| Formula | Space group | System | Theory | Result | measured |
|---|---|---|---|---|---|
| AlSBr | P3m1, #156 | - | r2SCAN+rVV10 | mean atomic volume 24.7 Å³/atom | - |
| double perovskite Ba2ZnOsO6 | - | - | r2SCAN | ρ 7.85 g/cm3; energy relative to competing phases -15 meV/atom; E_coh 5.22 eV per atom; N(EF) 0.54 per eV per atom | - |
| LaIr3PtBe4 | I4mm, #107 | - | r2SCAN | mean atomic volume 14.1 Å³/atom | - |
| rhombohedral LaGaO3 | R-3c, #167 | gap: HSE06, wavelength: 589, thickness: 500 | r2SCAN with independent particles and HSE06's gap, at long wavelengths | zero-frequency IPA refractive index n(0) 2.07; independent-particle birefringence Δn in the long-wavelength limit 0.046 | - |
| RbFeO2 | I-4, #82 | - | r2SCAN+U | largest atomic magnetic moment 3.71 Bohr magnetons; net magnetization 0.00 T; ferromagnetic stabilization energy relative to the lowest competing magnetic order -220 meV per magnetic atom | RbFeO2 (Pbca): ordered moment 3.925 μB (for Fe, neutron powder diffraction) |
| Mn2Co2Zn | P41212, #92 | - | r2SCAN | enthalpy of formation -0.07 eV per atom | - |
| roquesite (CuInS2) | - | - | r2SCAN | r2SCAN high-frequency relative permittivity 9.06 | electronic permittivity 6.3 (chalcopyrite, from refractive index squared) |
| CsCoS2 | I-42d, #122 | - | r2SCAN | ρ 4.00 g/cm3; energy relative to competing phases 72 meV/atom; E_coh 3.62 eV per atom; N(EF) 0.22 per eV per atom | - |